r2SCAN meta-GGA predicts that BCo₃ in No. 140 has a V/N of 9 A^3/atom. As measured, BCo3 (Pnma) has a volume of 9.54 Å³/atom (diffraction). r2SCAN meta-GGA gives Al₈La₃O₂₄Y₅ in No. 6 a density of 5.78 g cm⁻³, an energy above the convex hull of competing phases of 24 meV per atom and a crystal binding energy relative to isolated atoms of 6.84 eV per atom. r²SCAN+U predicts that Al₃O₆V in No. 1 has a modulus of rigidity of 142 GPa and a tensile modulus of 357 GPa. r2SCAN meta-GGA gives O₄Se₆Si₅ in No. 20 a bulk modulus K of 8 GPa. r2SCAN meta-GGA predicts that the (013) surface of ZrIrSi in Pnma has a surface energy of 2.3 J m-2. r2SCAN meta-GGA predicts that ordered Ta₁.₅Nb₀.₅Si (112) in No. 65 has a surface energy of 2.7 J m-2. DFT (PBEsol) predicts that BaGe₁₂Pd₄ in No. 204 has a density of 7.33 g cm⁻³, an energy above the convex hull of competing phases of 56 meV per atom and an electronic DOS g(E_F) of 0.47 per eV per atom. r²SCAN+rVV10 predicts that Th4Ge3Bi in Cmcm has a density of 10.20 g cm⁻³, an energy above the convex hull of competing phases of 135 meV per atom, a crystal binding energy relative to isolated atoms of 5.79 eV per atom and an electronic DOS g(E_F) of 0.48 per eV per atom. r²SCAN+rVV10 predicts that SSn in No. 204 has a density of 4.30 g cm⁻³, an energy above the convex hull of competing phases of 206 meV per atom and a crystal binding energy relative to isolated atoms of 3.59 eV per atom. In the lab, SSn (Pnma) shows a cohesive energy of 682 kJ/mol (heats of formation). In the lab, SSn (orthorhombic, Pnma) shows a density of 5.08 g/cm³. r2SCAN meta-GGA gives In₆Se₁₃Zn₄ in No. 217 a calculated smallest direct gap of 0.13 eV. r2SCAN meta-GGA predicts that GaNNi₄ (010) in No. 65 has a surface energy of 0.6 J m-2. DFT (PBEsol) gives RbSnCl3 in Pnma a formation energy of -1.5 eV per atom.